{"formula": "2H-tungsten disulfide", "xc": "rVV10", "cell volume per atom [A^3/atom]": 19, "experiment": "volume = 17.68 Å³/atom (diffraction)"}
{"formula": "ScGa2AlN4", "sg": "Pm", "case": "+2% uniaxial strain along [010]", "xc": "DFT (PBE)", "cell volume per atom [A^3/atom]": 12}
{"formula": "MoSeTe", "sg": "P3m1", "case": "at 2 GPa", "xc": "DFT-LDA", "total DOS at the Fermi energy [states/eV per atom]": 0.310, "average band velocity magnitude at EF [10⁵ m/s]": 3.324}
{"formula": "HfZr3O8", "sg": "C2/m", "xc": "HSE06@PBE", "calculated band-gap energy [eV]": 5.4}
{"formula": "Ba2TiRuO6", "sg": "Fm-3m", "case": "started as Fm-3m", "xc": "DFT (PBE)", "cell volume per atom [A^3/atom]": 13}
{"formula": "ZnSiN2", "sg": "R3m", "xc": "GW (G₀W₀@PBEsol)", "calculated minimum direct energy gap [eV]": 1.794}
{"formula": "Nb2SiC", "sg": "P4/mmm", "xc": "PET-OMAD-S (machine-learned potential)", "remark": "without LO-TO splitting", "highest Γ-point phonon frequency [cm^-1]": 499}
{"formula": "alpha-chromia", "case": "-2.25% uniaxial strain along [0001]", "xc": "DFT (PBEsol)", "lattice parameter a [angstrom]": 4.894, "unit cell dimension c [angstrom]": 13.43, "density ρ [g/cc]": 5.437, "nearest-neighbor distance averaged over all atoms [angstrom]": 1.938, "d_min(Cr–first shell) [angstrom]": 1.938, "maximum first-shell Cr–neighbour separation r_max [angstrom]": 1.995, "experiment": "unstrained Cr2O3 (corundum, R-3c): density = 5.21 g/cm³; unstrained Cr2O3 (rhombohedral, R-3c): a = 4.959, c = 13.594 Å"}